Compound & Space group & Case & expt. & Theory & Remark & Result \\
\hline
Tl$_{2}$Cu$_{2}$STe & Amm2 & - & - & DFT (LDA) & - & volume 24 Å^3/atom \\
Hf$_{2}$Ta$_{7}$C$_{6}$ & P1 & - & - & DFT (r2SCAN) & - & volume 13 Å^3/atom \\
Sc$_{6}$TeO$_{4}$ & C2/m & - & - & DFT (PBEsol) & - & lowest Γ-point phonon frequency excluding acoustic modes (imaginary reported as negative) 38.55 1/cm \\
MoCoGaC & P$\bar{3}$m1 & - & - & DFT (r2SCAN) & - & electronic density of states near the Fermi level (within about 0.2 eV) 0.392 states/eV per atom \\
Fe$_{3}$Ir$_{2}$Ni$_{5}$ & P3m1 & uniaxially strained by -1.5% along [0001] & - & DFT (PBEsol) & - & magnetic moment per atom 0.9 Bohr magnetons per atom \\
BAlPSb & P$\bar{4}$m2 & - & - & PET-OMAD-S (machine-learned potential) & - & heat of formation 0.1 eV/atom \\
In7GaAs4Bi4 & Pm & - & - & PET-OMat-S (machine-learned potential) & - & heat of formation -0.1 eV/atom \\
V$_{3}$CrC$_{4}$ & P4/mmm & - & - & DFT (r2SCAN) & - & computed energy gap 0.0 eV \\
Ca3BeN2O & P4/mmm & - & - & RPA@r2SCAN & - & heat of formation -1.7 eV/atom \\
Ba$_{3}$SrFe$_{2}$Se$_{9}$ & P3m1 & at 3 GPa & - & PBEsol+DMFT & not the ground state & computed energy gap 0.0 eV \\
W$_{2}$NiAl$_{3}$ & R$\bar{3}$m & - & - & DFT (PBEsol) & - & electronic density of states near the Fermi level (within about 0.2 eV) 0.429 states/eV per atom \\
CaZrPI & R3m & - & - & MS0 & doubtful: the average over energy may be far from the value at the Fermi level itself, and can even change the other way & electronic density of states near the Fermi level (within about 0.2 eV) 0.429 states/eV per atom \\
CsCrO2 & Fd-3m & - & - & DFT (LDA) & - & electronic density of states near the Fermi level (within about 0.2 eV) 0.490 states/eV per atom; spin polarisation near the Fermi level 92.78 %; highest spin moment of any atom 2.706 μB \\
ordered ScSb$_{0.5}$As$_{0.5}$ & R$\bar{3}$m & - & - & DFT (r2SCAN) & - & bulk modulus 80 GPa \\
Li4FeAs2 & Immm & - & - & SOGGA & - & magnetic moment per atom 0.4 Bohr magnetons per atom \\
1T-tin diselenide & P$\bar{3}$m1 & - & volume 25.64 Å³/atom (diffraction) & HSE06+D3(BJ) & - & volume 25 Å^3/atom \\
Nb$_{5}$Te$_{2}$ & I4/mmm & - & - & rev-vdW-DF2 & - & electronic density of states near the Fermi level (within about 0.2 eV) 0.872 states/eV per atom \\
Mg$_{2}$RuH$_{6}$ & Fm$\bar{3}$m & at 12 GPa & - & DFT (r2SCAN) & doubtful & directional harmonic mean hole mass ⟨1/m$_{h}$*⟩⁻¹ 8.175 m_e \\
stibnite Sb2S3 & Pnma & - & band gap 1.7 eV (orthorhombic stibnite, single crystal, optical absorption) & mBEEF & - & computed energy gap 1.5 eV \\
V$_{3}$Nb$_{3}$Ge$_{2}$Si & P$\bar{6}$2m & - & - & SevenNet-0 (machine-learned potential) & - & C$_{44}$ 51.11 GPa; polycrystalline Poisson's ratio ν (Hill average) 0.389; longitudinal wave velocity of the polycrystalline aggregate 5.447 km s⁻¹; transverse acoustic velocity v$_{T}$ in polycrystalline form 2.323 km s⁻¹; Debye temperature from elastic constants 315.3 K \\
Hg$_{4}$SnTe$_{4}$Se & Cm & - & - & DFT (r2SCAN) & - & directional harmonic mean hole mass ⟨1/m$_{h}$*⟩⁻¹ 0.634 m_e \\
LaIrSn2 & Cmcm & on the lattice of LaIrGa2 & - & HISS & - & computed energy gap 0.0 eV \\
PtPd$_{5}$As & P4/mmm & - & - & DFT (PBEsol) & - & computed energy gap 0.0 eV \\
Mn$_{2}$FeSi & P4/mmm & - & - & MACE-MPA-0 (machine-learned potential) & - & lowest Γ-point phonon frequency excluding acoustic modes (imaginary reported as negative) 86.08 1/cm \\
CTe$_{2}$ (carbon ditelluride) & R$\bar{3}$m & - & - & r2SCAN+D3(BJ) & - & directional harmonic mean hole mass ⟨1/m$_{h}$*⟩⁻¹ 0.408 m_e; C$_{11}$ 10.25 GPa; C$_{12}$ 6.71 GPa; C$_{13}$ 0.28 GPa; C$_{33}$ 28.83 GPa \\
tetragonal bilayer strontium ruthenate & - & - & - & hybrid DFT (HSE06) & - & computed energy gap 0.0 eV \\
Au$_{2}$AsPS$_{8}$ & P$\bar{4}$ & - & - & TM & - & directional harmonic mean hole mass ⟨1/m$_{h}$*⟩⁻¹ 1.025 m_e \\
V$_{5}$Ru$_{2}$Fe & I4/mmm & - & - & SCAN & - & electronic density of states near the Fermi level (within about 0.2 eV) 0.680 states/eV per atom \\
Zr$_{4}$Rh$_{4}$SbAs$_{3}$ & P$\bar{4}$3m & uniaxially strained by -0.75% along [001] & - & DFT (PBEsol) & - & computed direct band gap 1.338 eV \\
NiCo4Pd & P3m1 & - & - & PET-OMat-S (machine-learned potential) & - & volume 12 Å^3/atom \\
L12 Pt$_{3}$Sn & - & uniaxial [111] strain of +2%, laterally clamped & - & PET-OMAD-S (machine-learned potential) & - & energy relative to the unstrained structure 5.735 meV per atom; σ (uniaxial, tension positive) 5.503 GPa \\
C$_{3}$H$_{6}$N$_{6}$O$_{5}$ & P2$_{1}$/c & at 3 GPa & - & rVV10 & - & lowest Γ-point phonon frequency excluding acoustic modes (imaginary reported as negative) 43.80 1/cm \\